Simulation summary

crystal; symmetry; case; experiment; theory; remark; result
Hf2V2Si3Ge; Pm; -; -; PET-MAD-S 1.6 (machine-learned potential); -; bulk modulus 152 GPa
Cu1 In1 O6 V2; #123; -; -; GGA-PBEsol; -; "lattice constant a 3.724 Å; lattice constant c 7.564 Å; density 5.955 g/cm³; mean distance to the nearest neighbour 2.012 Å"
Hf2 Nb1 Se6; #71; -; -; GGA-PBE; -; formation energy -0.73 eV per atom
MgZnO2; Cm; at 3 GPa; -; MACE-MPA-0 (machine-learned potential); without LO-TO splitting; highest zone-center phonon frequency 531 cm⁻¹
Ge2 Hf1 Sn1; #160; -; -; MACE-MPA-0 (machine-learned potential); -; formation energy 0.28 eV per atom
hcp Ni; #194; -; Ni (Fm-3m): volume = 10.94 Å³/atom (293 K, diffraction); rSCAN; -; volume 10.5 Å³ per atom
ordered In₁.₅Al₁.₅N₂P; #156; at 3 GPa; -; r²SCAN; -; volume 15.6 Å³ per atom
ordered Rb₀.₅K₀.₅H₂N; #6; -; -; PBE+D3(BJ); doubtful; hole mass (harmonic mean over directions) 1.518 m_e
ordered AlP₀.₂₅As₀.₇₅; #25; (001) biaxial strain, ε = -0.8%; -; GGA-PBE; -; calculated smallest direct gap 1.537 eV
Cu1 In1 Se2; #156; -; Cu1 In1 Se2 (chalcopyrite, I-42d): band gap = 1.05 eV (direct); SCAN; -; calculated band gap 0.00 eV
ordered Hf₀.₇₅Zr₀.₂₅S₂; #115; -; -; GGA-PBE; -; volume 20.5 Å³ per atom
ordered Sn₀.₁₂₅Ge₀.₁₂₅Si₀.₇₅; #111; +0.75% strain applied along the [110] axis; -; GGA-PBE; without LO-TO splitting; highest zone-center phonon frequency 457 cm⁻¹
Ba2 Co1 O6 Ta1; #123; -; -; HSE03; -; largest spin moment on one atom 2.585 μB
Pb2ZrSnO6; Pmm2; -0.5% biaxial strain in the (001) plane; -; HSE06@PBE; -; calculated smallest direct gap 3.496 eV
Cl1 F2 Na3; #12; -; -; WC; doubtful: it includes the strain energy of another functional's geometry; energy relative to the Immm order -7.409 meV/atom
GeZrO4; Cmmm; +2% uniaxial strain along [010], other dimensions held; -; GW (G0W0@LDA); -; calculated band gap 3.09 eV